tetragonal Fe₂ZnAl in #139 was studied in r²SCAN, where its DOS within ~0.4 eV of EF equals 0.530 states/eV per atom, its spin polarization around the Fermi energy equals -39.19 % and its maximum site-projected spin moment equals 2.674 μB.
Substitutional strontium on the titanium site in rutile TiO₂ in #136 (1 out of 16) was studied in HISS (remark: doubtful), where its calculated widest gap in the density of states around EF equals 2.232 eV and its total spin moment per cell equals 2 μB. When undoped TiO2 (rutile, P42/mnm) is measured, the band gap is 3.05 eV.
Within rVV10, a sheet of CaBiBS4 in C2/m (1 layer) is found to have an ionization energy of 6.16 eV.
monoclinic SrRhBi in #11 was studied in PET-OMat-S (machine-learned potential) (remark: without LO-TO splitting), where its highest optical phonon frequency at Γ equals 199 cm-1.
Within GGA-PBEsol, a neutral Ni vacancy (next to 8 Fe and 4 Mn) in Mn5Fe7Pd2Ni2 in Pm (32-atom cell) (remark: doubtful) is found to have a mean outward relaxation of the nearest neighbours around the defect of -0.033 Å and a maximum displacement of a host atom from its unrelaxed position of 0.147 Å.
Within r²SCAN, monoclinic Cu₈In₃Sn in #8 is found to have an a-axis lattice constant of 8.687 Å, a lattice parameter b of 5.015 Å and a c-axis lattice parameter of 8.626 Å.
Substitutional fluorine on the boron site in cubic Hf₄BC₃ in #221 (1 out of 4) was studied in rev-vdW-DF2, where its DOS within ~0.4 eV of EF equals 0.179 states/eV per atom.
Substitutional lanthanum on the vanadium site in L12 VRh₃ (1 out of 8) was studied in OFR2 (remark: doubtful: it includes the strain energy of another functional's geometry), where its substitutional energy equals 0.84 eV.